PET-OMAD-S (machine-learned potential) gives Ag2BePbTe4 in I-42m a shear modulus (VRH average) of 10.36 GPa, a modulus of elasticity (Hill average) of 28.83 GPa, an elastic stiffness coefficient c11 of 53.27 GPa, an elastic stiffness coefficient c12 of 38.91 GPa, an elastic stiffness coefficient c13 of 39.44 GPa and an elastic stiffness coefficient c33 of 54.54 GPa.
r²SCAN gives PbZn3Te4 in P-43m (remark: without LO-TO splitting) a highest optical phonon frequency at Γ of 156 cm⁻¹.
MS2 predicts that GeSi3 in Pmmn (+3% biaxial strain in the (001) plane) has a computed E_g of 0.52 eV.
LDA predicts that WC-type SZr in P-6m2 (biaxially strained by +1% in the (10-10) plane) has a softest optical mode frequency at q = 0 (negative if unstable) of 310.2 cm⁻¹.
AM05 gives Ga4InP2Sb3 in R3m a near-Fermi-level density of states (DOS, window half-width ≈ 0.2 eV) of 0.033 states/eV per atom.
PET-MAD-S 1.6 (machine-learned potential) predicts that Ga4P3Sb in P-43m has an enthalpy of mixing ΔH_mix from the F-43m end members GaP and GaSb of 66.12 meV per atom.
PBEsol gives MgPSb3Si2Zn in P1 a softest optical mode frequency at q = 0 (negative if unstable) of 51.71 cm⁻¹.
r2SCAN+SOC predicts that NbPt2 in I4/mmm has a ΔE_f of -0.72 eV/atom.
PET-MAD-S 1.6 (machine-learned potential) predicts that Br2ClHK4 in P2/m has a bulk modulus B of 15 GPa.
rigid-ion Morse (force field) gives O4SiZn2-III in Pnma (biaxially strained by -0.5% in the (010) plane) a cell volume per atom of 12.1 Å³/atom. Experimentally, unstrained O4SiZn2 (R-3) has a volume of 12.42 Å³/atom (diffraction).
r²SCAN gives Br2FrK2ORb in I4mm (at the lattice parameters of FrRbK2OI2) (remark: without LO-TO splitting) a highest optical phonon frequency at Γ of 280 cm⁻¹.
r²SCAN gives GaInTe5 in I-4 a ρ of 5.666 g/cm^3, a mean distance to the closest neighbouring atom of 2.742 Å, an a of 8.192 Å, a lattice parameter c of 7.185 Å, a mean interatomic distance between gallium and its 4 nearest neighbouring atoms of 2.666 Å and a mean interatomic distance between indium and its 4 nearest neighbouring atoms of 2.821 Å.
r²SCAN predicts that Pb6SeTe5 in C2/m (remark: without LO-TO splitting) has a highest optical phonon frequency at Γ of 112 cm⁻¹.
LDA gives ClF5Sn2 in I4mm a ΔE_f of -2.34 eV/atom.
AK13 gives HfSi3C4 in P-4m2 (on the lattice of TiSi3C4) a computed E_g of 1.13 eV.
PBEsol predicts that Br6IrLiRb2 in P-3m1 (remark: doubtful) has a hole effective mass m_h* harmonically averaged over directions of 1.977 m_e.
HSE06 gives IrNi7 in Fm-3m a bulk modulus B of 174 GPa.
PBEsol gives Cd2STe in P-4m2 (+3.6% strain applied along the [100] axis) a strain energy E_s of 5.000 meV per atom and a uniaxial tensile stress (negative in compression) of 1.551 GPa.
PET-OMat-S (machine-learned potential) predicts that AlIrV6 in Pm-3 has a shear modulus (VRH average) of 86.82 GPa, a modulus of elasticity (Hill average) of 225.2 GPa, an elastic stiffness coefficient c11 of 340.9 GPa, an elastic stiffness coefficient c12 of 106.7 GPa, an elastic stiffness coefficient c44 of 70.95 GPa and a Poisson's ratio from the Hill-averaged bulk and shear moduli of 0.297.
PBEsol predicts that Al2NbPt in P4/mmm (-1.5% strain applied along the [001] axis) (remark: without LO-TO splitting) has a highest optical phonon frequency at Γ of 343 cm⁻¹.
r2SCAN+rVV10 predicts that Cl6NS2Sb in Immm has a computed direct band gap of 2.175 eV.
r²SCAN predicts that Cd2S3Te2Zn3 in Cm has an average electron effective mass of 0.14 m_e.
HLE17 predicts that Ba2LaO6Ru in R-3 (biaxially strained by -1.5% in the (0001) plane) (remark: not the ground state) has a computed E_g of 1.27 eV.
r²SCAN gives IrRh3 in Pm-3m a ΔE_f of -0.01 eV/atom.